HSE06@PBE gives PbSe [Cmcm] a computed band gap of 1.1 eV. In the lab, PbSe (phase not stated) shows a band gap of 0.27 eV (300 K, at L point).

DFT (PBEsol) gives the half-Heusler ZrNiSn (110) surface (6.4 Å film) a computed band gap of 0.0 eV. In the lab, bulk ZrNiSn (half-Heusler, F-43m) shows a band gap of 0.45 eV (single crystal, optical reflectivity with Kramers-Kronig analysis).

HSE06@PBE predicts that the (100) surface of B3Al2As5 [C2] (16.5 Å film) has a computed band gap of 1.5 eV.

HSE06 hybrid DFT gives a sheet of BiSbSe3 [R3m] (1 layer) a computed band gap of 1.2 eV.